BaZrO3 in Imma by r2SCAN → atomic volume 14.9 Å3/atom; vs experimental value: BaZrO3 (Pm-3m): volume 14.73 Å³/atom (diffraction)
tetragonal Ba3Ce2O5Cl2 in I4/mmm, no. 139 by r2SCAN+U → atomic volume 22.2 Å3/atom
C4H8Cl4NOP in P21/c by r2SCAN+rVV10 → atomic volume 12.2 Å3/atom; vs experimental value: volume 13.04 Å³/atom (298 K, diffraction)
monoclinic BaHfBr6 in C2/m, no. 12 by r2SCAN+rVV10 → atomic volume 33.8 Å3/atom
tetragonal La4Y5 in I4/mmm, no. 139 by r2SCAN → atomic volume 35.8 Å3/atom
monoclinic NaRuO(AsO4) in C2/c, no. 15 by r2SCAN → atomic volume 11.9 Å3/atom
monoclinic Sc4Ni3Cu2 in C2/m, no. 12 by r2SCAN → atomic volume 15.7 Å3/atom
monoclinic Tl2PrSmS4 in P2/m, no. 10 by r2SCAN+rVV10 → atomic volume 27.5 Å3/atom